Simulation summary

When Ba2OTe (R-3m) (ε_biax = +1.5% in the (11-20) plane) is calculated with GW (G₀W₀@PBE), the theoretical Eg^dir is 2.503 eV. Experimentally, Ba2OTe (P4/nmm) has an optical gap of 2.93 eV (for light polarised perpendicular to c, at an unstated temperature, by optical absorption, on a thin flake of a single crystal). When Ge2Si3C3Sn2 (P3m1) (ε_biax = +1% in the (0001) plane) is calculated with DFT-LDA, the electronic density of states near the Fermi level (within about 0.2 eV) is 0.162 states/eV per atom. We ran MS2 on H4NiO2BrCl (Cm) (remark: doubtful) and found that its harmonic mean of the directional hole effective masses is 1.230 m_0. We ran GGA-PBEsol on Ir4SiGe3 (Cm) and found that its formation energy per atom is -0.3 eV/atom. We ran LAK on orthorhombic nickel monogermanide (Pnma) (ε_biax = -2.4% in the (100) plane) and found that its electronic density of states near the Fermi level (within about 0.2 eV) is 0.279 states/eV per atom. We ran GGA-PBE on an atomically thin sheet of stannous sulfide (biaxial in-plane strain ε = +1.5%) and found that its theoretical bandgap is 1.6 eV. When Au5CuSn6 (P-3m1) is calculated with PBE+D3, the electronic density of states near the Fermi level (within about 0.4 eV) is 0.335 states/eV per atom. When BiSb3Si4O14 (R-3m) is calculated with HSE06@PBE, the theoretical Eg^dir is 3.511 eV. We ran MACE-MPA-0 (machine-learned potential) on Ni2Pd2GeSi3 (Pm) and found that its GH is 59.18 GPa and its isotropic Young's modulus in the Voigt–Reuss–Hill (VRH) scheme is 156.4 GPa. When AgW4Ta3 (Pm) (uniaxial ε_[010] = +1%, ε⊥ = 0) is calculated with r²SCAN, the theoretical bandgap is 0.0 eV. We ran rev-vdW-DF2 on Ta2Mo2GeSi7 (P4mm) and found that its electronic density of states near the Fermi level (within about 0.4 eV) is 0.249 states/eV per atom. We ran GGA-PBEsol on WSnNa2O6 (R-3) (ε_biax = -1.5% in the (0001) plane) and found that its V/N is 12 Å3/atom. When PbCa3 (Pm-3m) is calculated with GGA-PBEsol, the lattice parameter a is 4.992 Å, the density is 4.369 g cm⁻³, the average nearest-neighbor distance is 3.530 Å, the minimum distance from Pb to its nearest neighbors is 3.530 Å and the longest Pb–X distance (X = first-shell neighbor) is 3.530 Å. When TiSiC2 (P63mc) is calculated with GGA-PBEsol, the CBM effective mass is 0.36 m_0. When SnCd2GeO6 (R3) is calculated with GGA-PBE, the bulk modulus B0 is 149 GPa. We ran GGA-PBE on NiCoCu2In2 (P-6m2) (on the lattice of NiAgCu2In2) and found that its magnetization M is 0.2 μB per atom. We ran GGA-PBEsol on α-plumbous fluoride and found that its longest Pb–X distance (X = first-shell neighbor) is 2.605 Å. When In3Au (C2/m) (ε_biax = -2.25% in the (001) plane) is calculated with GGA-PBEsol, the longest In–X distance (X = first-shell neighbor) is 3.495 Å and the lattice strain perpendicular to the (001) planes is 2.258 %. When Ge2Sb2Se5 (Cm) is calculated with r²SCAN, the theoretical bandgap is 0.2 eV. When diantimony trisulfide (C2/m) (ε_biax = -1.5% in the (001) plane) is calculated with PBE0@PBE, the theoretical Eg^dir is 2.227 eV. Experiment gives unstrained Sb2S3 (Pnma) a smallest direct gap of 1.72 eV (single crystal, optical absorption). We ran rigid-ion Morse (force field) on Zr2GeSiO8 (I-4) (under uniaxial strain of -1% in the [100] direction) and found that its E(ε) − E(0) is 1.202 meV/atom and its longitudinal stress in uniaxial tension (+) or compression (−) is -3.732 GPa. We ran PET-OMat-S (machine-learned potential) on Mg2Na2CTe (Pmm2) and found that its V/N is 25 Å3/atom. We ran GGA-PBE on Ti3MoS8 (P-6m2) (remark: doubtful) and found that its electronic density of states near the Fermi level (within about 0.4 eV) is 0.260 states/eV per atom. We ran GGA-PBE on hcp nickel (P63/mmc) (remark: without LO-TO splitting) and found that its ω_max(Γ) is 284 cm^-1. We ran GGA-PBE on TaMnC2 (Amm2) and found that its electronic density of states near the Fermi level (within about 0.2 eV) is 0.534 states/eV per atom, its mean carrier speed at the Fermi energy is 3.421 10⁵ m/s, its degree of spin polarisation around EF is -36.99 % and its maximum spin magnetic moment on a single atom is 0.911 μB. When Cd3Sn2CuO6 (P4mm) is calculated with rVV10, the electronic density of states near the Fermi level (within about 0.4 eV) is 0.211 states/eV per atom. We ran GGA-PBEsol on TiNi (P4/nmm) (at 7.5 GPa) and found that its density is 7.051 g cm⁻³, its average nearest-neighbor distance is 2.445 Å and its shortest interatomic distance involving Ni is 2.445 Å. Experiment gives TiNi (austenite, Pm-3m) at ambient pressure a density of 6.45 g/cm³ (typical value for wire). We ran DFT-LDA on GeSn5N8 (I-4) (remark: without LO-TO splitting) and found that its ω_max(Γ) is 758 cm^-1. We ran GGA-PBEsol on Ba2ZrPbO6 (P4/mmm) and found that its formation energy per atom is -2.6 eV/atom. We ran PBE0@PBE on SnGeSi6 (Cm) (ε_biax = -0.8% in the (010) plane) and found that its theoretical bandgap is 1.5 eV. We ran HSE on InY3N4 (Pm-3m) and found that its theoretical bandgap is 0.5 eV. We ran PBE+D3(BJ) on SnCdO2 (P4mm) and found that its theoretical Eg^dir is 1.133 eV.